First-principles data

compound; symmetry; case; theory; remark; highest phonon wavenumber at q = 0 (without LO–TO splitting) [cm⁻¹]; lab value
cubic LiAg2Al; Fm-3m; -; PBEsol; without LO-TO splitting; 370; -
TaPt2Al; P4/mmm; -; MACE-MPA-0 (machine-learned potential); without LO-TO splitting; 282; -
SiSn; Imm2; -; PBEsol; without LO-TO splitting; 427; -
B2 ScAg; Pm-3m; +3% uniaxial strain along [001]; r2SCAN; without LO-TO splitting; 163; -
rhombohedral NaNCO; R3m; at p = 4 GPa; PBEsol; without LO-TO splitting; 2314; -
beta-brass (CuZn); Pm-3m; -; MACE-MPA-0 (machine-learned potential); without LO-TO splitting; 188; -
Cd3SnSe4; P4/mmm; -; PBEsol; without LO-TO splitting; 162; -
tetragonal TiTaRe2; P4mm; -; PET-OMat-S (machine-learned potential); without LO-TO splitting; 297; -
rutile MgF2; P42/mnm; at 2 GPa; PBEsol; without LO-TO splitting; 515; MgF2 (rutile, P42/mnm) at ambient pressure: highest zone-centre phonon = 511.2 cm⁻¹ (single crystal, 300 K, Raman spectroscopy)
tetragonal V3HfCN3; P4mm; -; SevenNet-0 (machine-learned potential); without LO-TO splitting; 557; -
CoAsS; P213; -; PBEsol; without LO-TO splitting; 392; -
D022 VAl3; I4/mmm; -; PBEsol; without LO-TO splitting; 392; -
IrRhAg2; P3m1; -; PBEsol; without LO-TO splitting; 227; -
hexagonal WC; -; at p = 2.5 GPa; PET-OMat-S (machine-learned potential); without LO-TO splitting; 619; -
ScAg2; I4/mmm; -; PBEsol; without LO-TO splitting; 220; -
zinc-blende AlAs; F-43m; +0.75% biaxial strain in the (110) plane; CHGNet 0.3.0 (machine-learned potential); without LO-TO splitting; 219; unstrained AlAs (zinc blende, F-43m): highest zone-centre phonon = 363 cm⁻¹ (Raman)
hexagonal La2O2S; -; at p = 16 GPa; PET-OMAD-S (machine-learned potential); without LO-TO splitting; 398; -
zinc-blende GaN; F-43m; -; PBEsol; without LO-TO splitting; 534; highest zone-centre phonon = 552 cm⁻¹
PbCl2; Fm-3m; -; PET-OMAD-S (machine-learned potential); without LO-TO splitting; 172; -
rhombohedral ordered AlAs0.5P0.5; R-3m; -; r2SCAN; without LO-TO splitting; 335; -
trigonal CdAs2O6; P-31m; at p = 6 GPa; PBEsol; without LO-TO splitting; 747; -
PdAuSiSb; P3m1; -; PET-OMAD-S (machine-learned potential); without LO-TO splitting; 217; -
TiVGe2; P4/mmm; -; PBEsol; without LO-TO splitting; 328; -
AlB2-type ScB2; -; -; PBEsol; without LO-TO splitting; 762; -
diamond (C); -; +0.8% [001] uniaxial strain; PBEsol; without LO-TO splitting; 1300; unstrained C (diamond, Fd-3m): highest zone-centre phonon = 1332 cm⁻¹ (single crystal, Raman)
hcp Re; P63/mmc; +1.2% (0001) biaxial strain; PET-MAD-S 1.6 (machine-learned potential); without LO-TO splitting; 111; -
zinc-blende ZnS; F-43m; -3% uniaxial strain along [001]; PBEsol; without LO-TO splitting; 285; unstrained ZnS (F-43m): highest zone-centre phonon = 278 cm⁻¹ (at 16 K, by Raman scattering)
rhombohedral ZrSiC2; R3m; -; SevenNet-l3i5 (machine-learned potential); without LO-TO splitting; 735; -
half-Heusler HfPtGe; -; -; PET-MAD-S 1.6+D3(BJ) (machine-learned potential); without LO-TO splitting; 195; -
hexagonal Hg; P6/mmm; -; PBEsol; without LO-TO splitting; 75; -
rhombohedral Sb; R-3m; -; PBEsol; without LO-TO splitting; 137; highest zone-centre phonon = 155.8 cm⁻¹ (single crystal, 7 K, femtosecond pump-probe reflectivity)
tetragonal TiAgCuAl; P4mm; -; SevenNet-0 (machine-learned potential); "doubtful: it relaxed to a cell whose proportions differ from the given one's by over 8%; without LO-TO splitting"; 332; -